formula & symmetry & system & method & remark & result & experimental value \\
\hline
Bi₂TiO₅ & Cmc2₁, #36 & - & r²SCAN+rVV10 & - & V/N 15.0 A^3/atom & - \\
Sc₂Pd & Fd3̄m, #227 & (111) face & r²SCAN & - & surface formation energy 1.37 J m-2 & - \\
Nb₂FeB₂ & P4/mbm, #127 & - & r²SCAN & - & bulk modulus 247 GPa & - \\
Na₅GaGe₂ & Ibam, #72 & (211) face & r²SCAN & - & surface formation energy 0.28 J m-2 & - \\
ScCoAl & Amm2, #38 & - & r²SCAN & the magnetic order is undecided & maximum on-site magnetic moment 1.68 μ_B; spontaneous magnetization 0.00 T; absolute DOS spin polarization at EF 0.00 %; energy of the lowest non-ferromagnetic order relative to the ferromagnetic state -1 meV per magnetic atom & - \\
MnPt (platinum manganese) & P4/mmm, #123 & - & r²SCAN with spin-orbit coupling in second variation & - & orbital magnetic moment of the most magnetic atom (r2SCAN) 0.021 μ_B & - \\
Sn5Te6 & R-3m & - & r²SCAN+rVV10 & - & density 6.45 g/cc; formation energy with respect to competing phases -2 meV atom⁻¹; cohesive energy per atom 3.21 eV per atom; DOS(EF) 0.42 per eV per atom & - \\
B-phase vanadium(IV) oxide & - & - & HSE & - & ΔHf -2.59 eV per atom & VO2 (P21/c): formation enthalpy = -713.8 kJ/mol (298 K, Kubaschewski thermochemical tables) \\
CaTi₂O₄ & Cmcm, #63 & double counting: following, bands: pbesol, kelvin: 600 & PBEsol+DMFT at 600 K with no U on the anions & - & minimum of the magnetic-ion character at the VBM and at the CBM (DMFT, 0 if gapless or if the gap is set by a wide band) 0.00 % & - \\
ordered CaTe₀.₈S₀.₂ & Immm, #71 & - & diffusion Monte Carlo on cohesion (with LDA's fixed nodes) & - & cohesive energy E_coh from diffusion quantum Monte Carlo 4.17 eV per atom & - \\
SbS & P-3m1 & - & r²SCAN+rVV10 & - & ΔHf -0.19 eV per atom & - \\
ZrTi₂Bi & Cmcm, #63 & - & r²SCAN & - & ΔHf -0.32 eV per atom & - \\